First-principles data

crystal  symmetry  system  method  remark  result  measured
W5Mo  Cmmm  -  PBE  -  cell parameter a 3.180 Å; lattice constant b 4.512 Å; c 13.45 Å; mass density 17.47 g/cm³; nearest-neighbor distance averaged over all atoms 2.747 Å; separation of the closest pair of atoms 2.742 Å  -
(11-20) Ga2SbBi surface  R3m  4.5 Å film  PBE  -  computed smallest valence-to-conduction band gap at the same k-point 1.151 eV  -
(110) ordered Hf0.5Ti0.5GeSi surface  F222  4.3 Å film  PBEsol  -  surface formation energy 1.45 J m-2  -
Sc2Ge2Te5  P-3m1  Br substitutional on Te (Br(Te)) (next to 6 Ge), 1 in 20  PET-OMat-S (machine-learned potential)  doubtful: it includes the strain energy of another functional's geometry  energy of substitution 0.09 eV  -
CdBeSeTe  P3m1  Bi substitutional on Se (Bi(Se)), 1 in 9  r²SCAN0  -  computed E_LUMO − E_HOMO 1.272 eV; maximum atom-resolved spin moment 0.426 μ_B  -
ordered Ga0.4Al0.6As0.4Sb0.6  Cm  -  PW91  -  orientationally averaged effective hole mass (harmonic average) 0.286 m_0  -
(100) MoP2 surface  C2/m  3.7 Å film  SevenNet-l3i5 (machine-learned potential)  -  surface formation energy 1.10 J m-2  -
(10-10) hcp Sr surface  -  7.2 Å film  optB86b-vdW  -  work function Φ 2.70 eV  Sr (fcc, Fm-3m): work function 2.74 eV (photoelectric)
ordered Sn0.5Ge0.5SSe  Pm  atomically thin sheet, 3 layers  rev-vdW-DF2  doubtful  work function Φ 5.66 eV  -
K2NaCl3  P-3m1  neutral interstitial K (K(i)), under -1.2% of biaxial strain in the (0001) plane ({111} on the underlying cubic axes), 24-atom cell  SCAN  -  computed width of the largest electronic gap close to EF 5.541 eV; computed E_LUMO − E_HOMO 0.000 eV  -
4H-SiC  P6_3mc  B substitutional on C (B(C)) (site 1 of 2), 1 in 16  r2SCAN  doubtful: it includes the strain energy of another functional's geometry  energy of substitution 2.41 eV  -
(10-10) ScHfSi surface  P6_3/mmc  4.0 Å film  PBEsol  -  density of states within about 0.2 eV of the Fermi energy 1.564 states/eV per atom  -
VCr2O6  P4_2/mnm  -  rSCAN  -  maximum atom-resolved spin moment 2.395 μ_B  -
(010) ordered AlAs0.5P0.5 surface  Pmc2_1  6.8 Å film  PBE  doubtful: it includes the strain energy of another functional's geometry  surface formation energy 0.64 J m-2  -
(001) PbF2 surface  P4_12_12  10.0 Å film  optB86b-vdW  doubtful: it includes the strain energy of another functional's geometry  surface formation energy 0.46 J m-2  -
(110) Sc2BC2 surface  I4/mmm  4.7 Å film  PBE  -  surface formation energy 1.22 J m-2  -
(11-20) Cs2FI surface  R-3m  4.8 Å film  PBEsol  -  computed energy gap 4.34 eV  -
(100) BaBiO2Cl surface  Cmcm  5.8 Å film  PBEsol+D3(BJ)  -  computed smallest valence-to-conduction band gap at the same k-point 2.602 eV  bulk BaBiO2Cl (Cmcm): band gap 3.71 eV (powder, UV-vis diffuse reflectance)
SnSi9  Cm  neutral Si vacancy (site 5 of 9), 30-atom cell, Si-rich  LDA  doubtful: it includes the strain energy of another functional's geometry  E_f 3.36 eV  -
ordered Hg0.5Zn0.5Se  P3m1  Sb substitutional on Se (Sb(Se)) (next to 3 Hg and 1 Zn), 1 in 16  PBEsol  doubtful: the moment doesn't fit the electron count, so bands are partly filled on this k-mesh  cell spin magnetic moment 0.670 μ_B; maximum atom-resolved spin moment 0.112 μ_B  -
BaCa5  C2/m  -  PBE  -  cell parameter a 6.892 Å; lattice constant b 12.07 Å; c 6.880 Å; mass density 2.064 g/cm³; nearest-neighbor distance averaged over all atoms 3.941 Å; ∠(a, c) of the conventional cell 108.3 °  -
YCu  -  slab model of the (110) surface, about 7 Å thick  PBE  -  density of states within about 0.2 eV of the Fermi energy 0.913 states/eV per atom  -
Ge2ScBi3Se4Te4  Pmm2  -  PBE  doubtful: the cell and its end members may not have kept one structure  E_mix (ref. GeSc2Se2Te2 and GeBi2Se2Te2, both Pmm2) 40.10 meV atom⁻¹  -
YCd2Si2  P-3m1  -  PBEsol  -  V/N 21.6 Å³ per atom  -
Ca2CuO3  -  (001) film, about 12 Å thick  PBE  -  computed energy gap 0.00 eV  -
AuCuAl4  Cccm  -  PBEsol  -  cell parameter a 5.034 Å; lattice constant b 8.746 Å; c 8.628 Å  -
(110) Na3Li3Cl4I2 surface  P2/m  6.9 Å film  PET-MAD-S 1.6+D3(BJ) (machine-learned potential)  -  surface formation energy 0.29 J m-2  -
(11-20) PtCoO2 surface  R-3m  7.0 Å film  r2SCAN  -  density of states within about 0.2 eV of the Fermi energy 0.389 states/eV per atom  -
Ge3C2  Cm  -  PBE  -  mean nearest-neighbor distance dNN(Ge) 2.126 Å  -
WMoS3Te  Pmn21  sheet, 1 layer  PBE+D3(BJ)  doubtful  valence band maximum below the vacuum level 5.90 eV  -
(0001) hexagonal close-packed Ru surface  -  17.2 Å film  PBE  -  surface formation energy 2.67 J m-2  -
(111) VPt3 surface  Pm-3m  6.8 Å film  PBEsol  -  net magnetic moment μ 0.24 μ_B/atom  -